{"compound": "Al32Ge15CS16", "space_group": "P-4, no. 81", "method": "r2SCANh", "computed band gap in the presence of spin-orbit coupling [eV]": 1.81, "D_calc [g/cm³]": 3.02, "formation energy ΔEcp relative to the most competing phases [meV per atom]": 53}
{"compound": "CuSc2Se (010)", "space_group": "Cmcm, no. 63", "method": "r2SCAN", "γ_surf [J/m²]": 0.37}
{"compound": "zinc-blende ZnS", "space_group": "F-43m", "method": "the study of doping limits (r2SCAN, against HSE06's band edges)", "n-type Fermi-level limit below EC [eV]": 0.117, "p-type doping limit above the VBM [eV]": -0.36}
{"compound": "NbTi3C4", "space_group": "Cmmm, no. 65", "method": "r2SCAN", "volume per atom [Å^3/atom]": 10.4}
{"compound": "ZnO", "space_group": "F-43m, no. 216", "system": "Li_Zn", "method": "the study of a defect (r2SCAN, against HSE06's band edges, with one trapped carrier's self-interaction removed)", "defect formation energy at mid-gap under the most favorable growth conditions [eV]": 0.85}
{"compound": "Al20Cu3S32", "space_group": "P-43m, no. 215", "system": "no spin", "method": "r2SCAN", "D_calc [g/cm³]": 2.97, "crystal binding energy relative to isolated atoms [eV/atom]": 4.41, "DOS(EF) [per eV per atom]": 0.322}
{"compound": "RhAcSr", "space_group": "Pmmn, no. 59", "method": "r2SCAN", "volume per atom [Å^3/atom]": 36.8}
{"compound": "GaRhHf (210)", "space_group": "Pnma, no. 62", "method": "the study of adsorption in HSE06+D4 (starting from r2SCAN's structures)", "adsorption energy of oxygen from HSE06 with the D4 dispersion correction [eV]": -1.833}
{"compound": "HgNa2O2", "space_group": "I4/mmm, no. 139", "method": "r2SCAN", "volume per atom [Å^3/atom]": 15.3, "lab value": "volume 15.49 Å³/atom (diffraction)"}
{"compound": "SrCd2", "space_group": "Imma", "system": "(011) surface", "method": "r2SCAN", "remark": "on (011), next to Cd and Sr", "r2SCAN H2* dissociation barrier [eV]": 0.58, "ΔE‡_diss from H2(g) (r²SCAN) [eV]": 0.518, "r²SCAN transition state energy for dissociative chemisorption of H2 [eV]": 0.52}
{"compound": "Mn2NdSr3O8", "space_group": "Amm2, no. 38", "method": "r2SCAN", "remark": "4f levels left out", "computed E_gap [eV]": 0.00}
{"compound": "chalcopyrite MgGeSb2 (102)", "method": "r2SCAN+rVV10", "γ_surf [J/m²]": 0.64}